At the r²SCAN level, RbAuTe2 [P6_3/mmc] shows a N(E) within ~0.2 eV of E_F of 1.040 states/eV per atom.
At the LDA+SOC level, TaSe2 [P63/mmc] shows a N(E) within ~0.2 eV of E_F of 0.771 states/eV per atom.
According to GGA-PBEsol, PtHgIn [P3m1] (-2.4% biaxial strain in the (0001) plane) has a N(E) within ~0.2 eV of E_F of 0.397 states/eV per atom and an average in-plane normal stress (+ tensile, − compressive) of -3.000 GPa.
According to GGA-PBE, Ti4ZnSnC2 [P-6m2] has a N(E) within ~0.2 eV of E_F of 0.463 states/eV per atom.
According to GGA-PBE, Mn3Sn [P6_3/mmc] (spins alternating (0001) planes) has a N(E) within ~0.2 eV of E_F of 0.684 states/eV per atom, a maximum site-projected spin moment of 2.054 μB and an energy relative to the FM-initialized state of -39.28 meV per Mn atom. In the lab, Mn3Sn (P63/mmc) shows an ordered moment of 2.54 μB (single crystal, for Mn, single-crystal neutron diffraction at 300 K).
According to GGA-PBE, TiSi2TaC4 [P3m1] (-1.6% biaxial strain in the (11-20) plane) has a N(E) within ~0.2 eV of E_F of 0.269 states/eV per atom, an E_strained − E_unstrained of 7.960 meV atom⁻¹ and an average in-plane normal stress (+ tensile, − compressive) of -6.336 GPa.
According to BLYP, Pd2Ge [P6_3/mmc] (at 4.5 GPa) has a N(E) within ~0.2 eV of E_F of 0.532 states/eV per atom.
According to revPBE, TaVN [P3m1] (on the lattice of TaNbN) has a N(E) within ~0.2 eV of E_F of 0.562 states/eV per atom and an average Fermi velocity of 4.034 10⁵ m/s.